Simulation summary

Within PW91, TaN in No. 189 is found to have an electronic DOS in a window of about ±0.2 eV centered on the Fermi energy of 0.094 states/eV per atom.
Within PBE, delta-AuSn in No. 194 ((11-20) biaxial strain, ε = +1.6%) is found to have an electronic DOS in a window of about ±0.2 eV centered on the Fermi energy of 0.338 states/eV per atom, an average electron speed at the Fermi level of 11.32 10⁵ m/s, a strain energy of 3.158 meV/atom and a half-trace of the in-plane stress tensor (compression negative) of 1.268 GPa.
As measured, Pt3Sn (Pm-3m) has a volume of 16.00 Å³/atom (diffraction). L12 Pt3Sn in Pm-3m was studied in PBE, where its volume per atom equals 16.9 Å^3/atom.
VZrTiN3 in I4mm was studied in PET-OMAD-S (machine-learned potential), where its Voigt–Reuss–Hill shear modulus equals 136.0 GPa, its E_Hill equals 346.1 GPa, its second-order elastic constant C11 equals 464.9 GPa, its second-order elastic constant C12 equals 217.1 GPa, its second-order elastic constant C13 equals 109.9 GPa and its second-order elastic constant C33 equals 484.6 GPa.
Ca4SeS3 in No. 221 was studied in PBEsol, where its bulk modulus K equals 59 GPa.
In experiments on KAu2 (P63/mmc), the volume is 22.34 Å³/atom (diffraction). KAu2 in No. 191 was studied in PBEsol, where its volume per atom equals 27.4 Å^3/atom.
Within PBE, B2 MgAg (under biaxial strain of +2.4% in the (110) plane, other dimensions fixed) is found to have an electronic DOS in a window of about ±0.2 eV centered on the Fermi energy of 0.295 states/eV per atom, an average electron speed at the Fermi level of 12.56 10⁵ m/s, a direction-averaged Drude plasma frequency of 8.295 eV, an orientation-averaged ρλ product of 9.481 10⁻¹⁶ Ω m² and a half-trace of the in-plane stress tensor (compression negative) of 3.218 GPa.
Al2AsSb in P-4m2 was studied in r2SCAN, where its formation energy equals -0.41 eV/atom.
When unstrained Rb2Se (Fm-3m) is measured, the volume is 42.97 Å³/atom (diffraction). Within MS2, cubic Rb2Se ((001) biaxial strain, ε = +0.75%) is found to have a volume per atom of 43.7 Å^3/atom.
Within PBEsol, Hf2TaC3 in P-3m1 is found to have a formation energy of -0.95 eV/atom.
In experiments on MgS (Fm-3m), the volume is 17.61 Å³/atom (diffraction). rock-salt MgS was studied in PBE, where its volume per atom equals 18.3 Å^3/atom.
Na3OCl in No. 221 ((001) biaxial strain, ε = +1.5%) was studied in optB86b-vdW, where its calculated lowest direct bandgap equals 2.061 eV.
Experimentally, unstrained BP (F-43m) has a band gap of 2.1 eV. Within PBE, zinc-blende BP in No. 216 (+2.4% strain along the [111] axis, no transverse cell relaxation) is found to have a calculated band gap Eg of 1.21 eV.
Within PBEsol, ZnSiN2 in No. 166 is found to have a harmonic average of the effective mass of holes over crystal directions of 0.666 mₑ, a Voigt–Reuss–Hill shear modulus of 126.9 GPa, an E_Hill of 326.0 GPa, a second-order elastic constant C11 of 547.8 GPa and a second-order elastic constant C12 of 133.6 GPa.
Within PBEsol, TiAlN2 in P-4m2 is found to have a min. optical phonon freq. at Γ (imag. as negative) of 251.0 1/cm.
beta-brass (CuZn) ((111) biaxial strain, ε = -2%) was studied in MACE-MPA-0 (machine-learned potential), where its strain energy equals 8.584 meV/atom and its half-trace of the in-plane stress tensor (compression negative) equals -5.473 GPa.